Lattice constant a, by material and method

MnCoGa2 (Fm-3m). Calculations give 5.684 Å with LDA. Experiment gives 5.846 Å (X-ray diffraction).

Cs2NaCeCl6 (Fm-3m). Calculations give 10.86 Å with PBEsol. Measurements give 10.946 Å (cubic elpasolite, 300 K) and 10.946 Å (X-ray powder diffraction).

Ag4SrSb2 (R-3m). Calculations give 4.682 Å with PBEsol, 4.785 Å with PBE and 4.749 Å with r²SCAN. Experiment gives 4.74 Å (trigonal CaCu4P2-type, hexagonal setting, X-ray diffraction).

filled skutterudite LaFe4P12. Calculations give 7.826 Å with PBE, 7.743 Å with PBEsol and 7.712 Å with LDA. Measurements give 7.832 Å (powder).

NdCuSi (P63/mmc). Calculations give 4.128 Å with PBEsol. Experiment gives 4.21 Å (diffraction).

Li2Pd3B (P4332). Calculations give 6.739 Å with SCAN, 6.771 Å with HSE06, 6.778 Å with optB86b-vdW, 6.73 Å with PBEsol, 6.745 Å with r2SCAN0, 6.661 Å with LDA, 6.774 Å with PBE0 and 6.818 Å with PBE. Experiment gives 6.7 Å (polycrystal, electron diffraction) and 6.753 Å (diffraction).

CeNiGa (P-62m). Calculations give 6.841 Å with r²SCAN and 6.677 Å with LDA. Measurements give 6.951 Å.

KBe2BO3F2 (R32). Calculations give 4.426 Å with r²SCAN and 4.432 Å with PBEsol. Measurements give 4.429 Å (R32 layered structure, 300 K, synchrotron powder XRD) and 4.427 Å.

Be15Ta6Ni8 (Fm-3m). Calculations give 10.68 Å with PBE. Measurements give 10.68 Å (G phase, Mg6Cu16Si7 type).

PrFe4Sb12 (Im-3). Calculations give 9.185 Å with PBE. Measurements give 9.129 Å (skutterudite).

Na5CoSO2 (P4/mmm). Calculations give 4.63 Å with PBE. Experiment gives 4.598 Å (diffraction).

L12 LaTl3 (Pm-3m). Calculations give 4.864 Å with r²SCAN, 4.9 Å with PBE and 4.792 Å with PBEsol. Measurements give 4.806 Å (experimental value quoted from Gambino et al. 1968) and 4.799 Å (experimental value quoted from Havinga et al. 1970).